- MgMn6In2Ga2Sn2 in P6/mmm: r²SCAN largest site-resolved magnetic moment 3.70 μB, magnetisation μ_0M 0.00 T, Fermi-level spin polarization magnitude 0.0 %, energy of the lowest non-ferromagnetic order relative to the ferromagnetic state -34.1 meV per magnetic atom
- Cs2AgCrCl6 in P-3m1: r2SCAN+U largest site-resolved magnetic moment 2.77 μB, magnetisation μ_0M 0.00 T, energy of the lowest non-ferromagnetic order relative to the ferromagnetic state -1 meV per magnetic atom
- V2Mn4AlAs in P4/mmm: r²SCAN largest site-resolved magnetic moment 3.50 μB, magnetisation μ_0M 0.99 T, Fermi-level spin polarization magnitude 6 %
- U2Ir3Zn14 in R-3m: GGA-PBE largest site-resolved magnetic moment 2.33 μB, magnetisation μ_0M 0.00 T, Fermi-level spin polarization magnitude 0.0 %, energy of the lowest non-ferromagnetic order relative to the ferromagnetic state -13 meV per magnetic atom
- Mn7Cl12 in P-3m1: r2SCAN+U+rVV10 (remark: the magnetic order is undecided) largest site-resolved magnetic moment 4.49 μB, magnetisation μ_0M 0.41 T
- Sr2VH6 in P-3m1: GGA-PBE largest site-resolved magnetic moment 1.67 μB, magnetisation μ_0M 0.00 T, energy of the lowest non-ferromagnetic order relative to the ferromagnetic state -69.6 meV per magnetic atom
- CuMnTeO6 in C2: r2SCAN+U largest site-resolved magnetic moment 2.56 μB, magnetisation μ_0M 0.24 T, energy of the lowest non-ferromagnetic order relative to the ferromagnetic state -17 meV per magnetic atom
- K2Cr3SbO8 in P-1: r2SCAN+U largest site-resolved magnetic moment 2.45 μB, magnetisation μ_0M 0.00 T, energy of the lowest non-ferromagnetic order relative to the ferromagnetic state -6 meV per magnetic atom
- Sr2CoSbO6 in P-1: GGA-PBE largest site-resolved magnetic moment 2.67 μB, magnetisation μ_0M 0.00 T, energy of the lowest non-ferromagnetic order relative to the ferromagnetic state -76 meV per magnetic atom
- MgCrNb2O6 in R3: r²SCAN largest site-resolved magnetic moment 2.09 μB, magnetisation μ_0M 0.00 T, Fermi-level spin polarization magnitude 100 %, energy of the lowest non-ferromagnetic order relative to the ferromagnetic state 17 meV per magnetic atom
- CuMnOF2 in P1: r2SCAN+rVV10 largest site-resolved magnetic moment 3.95 μB, magnetisation μ_0M 0.75 T, energy of the lowest non-ferromagnetic order relative to the ferromagnetic state 8 meV per magnetic atom
- L12 VPd3: GGA-PBE largest site-resolved magnetic moment 1.57 μB, magnetisation μ_0M 0.00 T, Fermi-level spin polarization magnitude 0.0 %, energy of the lowest non-ferromagnetic order relative to the ferromagnetic state -28 meV per magnetic atom
- AgYbO2 in R-3m: r²SCAN (remark: the magnetic order is undecided) largest site-resolved magnetic moment 0.90 μB, magnetisation μ_0M 0.00 T, energy of the lowest non-ferromagnetic order relative to the ferromagnetic state 0.0 meV per magnetic atom
- Cs2NaWBr6 in Fm-3m: r2SCAN+rVV10 largest site-resolved magnetic moment 1.94 μB, magnetisation μ_0M 0.00 T, energy of the lowest non-ferromagnetic order relative to the ferromagnetic state -9 meV per magnetic atom
- V2TeCl2 in P63/mmc: r²SCAN largest site-resolved magnetic moment 2.47 μB, magnetisation μ_0M 0.00 T, energy of the lowest non-ferromagnetic order relative to the ferromagnetic state -52 meV per magnetic atom
- Mn2OCl2 in Fddd: r2SCAN+U largest site-resolved magnetic moment 4.09 μB, magnetisation μ_0M 0.00 T, energy of the lowest non-ferromagnetic order relative to the ferromagnetic state -62.8 meV per magnetic atom
- Co3Ni2Be4P in Cmmm: r²SCAN largest site-resolved magnetic moment 0.45 μB, magnetisation μ_0M 0.00 T, Fermi-level spin polarization magnitude 0.0 %, energy of the lowest non-ferromagnetic order relative to the ferromagnetic state -5 meV per magnetic atom
- perovskite potassium vanadium trifluoride in Pm-3m: GGA-PBE largest site-resolved magnetic moment 2.20 μB, magnetisation μ_0M 0.00 T, energy of the lowest non-ferromagnetic order relative to the ferromagnetic state -63 meV per magnetic atom
- GdZn3P3 in P63/mmc: r²SCAN (remark: the magnetic order is undecided) largest site-resolved magnetic moment 6.98 μB, magnetisation μ_0M 0.00 T, energy of the lowest non-ferromagnetic order relative to the ferromagnetic state -1 meV per magnetic atom
- KCr2F6 in P-1: r2SCAN+U largest site-resolved magnetic moment 3.11 μB, magnetisation μ_0M 0.00 T
- GdCu2Br5 in I4/m: r2SCAN+rVV10 largest site-resolved magnetic moment 6.96 μB, magnetisation μ_0M 0.00 T, energy of the lowest non-ferromagnetic order relative to the ferromagnetic state -1 meV per magnetic atom
- CuMnGa2O5 in C2/m: r2SCAN+U largest site-resolved magnetic moment 3.98 μB, magnetisation μ_0M 0.00 T, energy of the lowest non-ferromagnetic order relative to the ferromagnetic state -11 meV per magnetic atom
- LiMn2F6 in P42nm: r2SCAN+U largest site-resolved magnetic moment 4.14 μB, magnetisation μ_0M 0.00 T, energy of the lowest non-ferromagnetic order relative to the ferromagnetic state -12.3 meV per magnetic atom
- Gd2NH2F in P-3m1: r²SCAN largest site-resolved magnetic moment 6.81 μB, magnetisation μ_0M 0.00 T, energy of the lowest non-ferromagnetic order relative to the ferromagnetic state -2 meV per magnetic atom
- ScTi3S6 in C2/m: r²SCAN largest site-resolved magnetic moment 0.58 μB, magnetisation μ_0M 0.00 T, Fermi-level spin polarization magnitude 0.0 %, energy of the lowest non-ferromagnetic order relative to the ferromagnetic state -5 meV per magnetic atom
- LiBaFeSe3 in C2/m: r2SCAN+rVV10 largest site-resolved magnetic moment 3.38 μB, magnetisation μ_0M 0.00 T, energy of the lowest non-ferromagnetic order relative to the ferromagnetic state -240.6 meV per magnetic atom
- Co2FeInSe4 in I212121: GGA-PBE largest site-resolved magnetic moment 2.80 μB, magnetisation μ_0M 0.00 T, Fermi-level spin polarization magnitude 0.0 %, energy of the lowest non-ferromagnetic order relative to the ferromagnetic state -97 meV per magnetic atom
- NiReO4 in Cmmm: r2SCAN+U largest site-resolved magnetic moment 1.65 μB, magnetisation μ_0M 0.00 T, energy of the lowest non-ferromagnetic order relative to the ferromagnetic state -19 meV per magnetic atom
- Co4O(PO4)2Cl in C2: r2SCAN+U largest site-resolved magnetic moment 2.80 μB, magnetisation μ_0M 0.12 T, energy of the lowest non-ferromagnetic order relative to the ferromagnetic state -51 meV per magnetic atom
- cubic europium titanate: GGA-PBE largest site-resolved magnetic moment 6.63 μB, magnetisation μ_0M 0.00 T, Fermi-level spin polarization magnitude 0.0 %, energy of the lowest non-ferromagnetic order relative to the ferromagnetic state -5.2 meV per magnetic atom; vs experiment: EuTiO3 (I4/mcm): saturation moment per atom 1.386 μB (powder, in a saturating field, 1.3 K, saturation magnetisation above 1.4 T)
- Co21Os2B6 in Fm-3m: r²SCAN (remark: the magnetic order is undecided) largest site-resolved magnetic moment 2.05 μB, magnetisation μ_0M 1.19 T, Fermi-level spin polarization magnitude 33 %
- CoCuBe4 in F-43m: r²SCAN largest site-resolved magnetic moment 1.22 μB, magnetisation μ_0M 0.00 T, Fermi-level spin polarization magnitude 0.0 %, energy of the lowest non-ferromagnetic order relative to the ferromagnetic state -3 meV per magnetic atom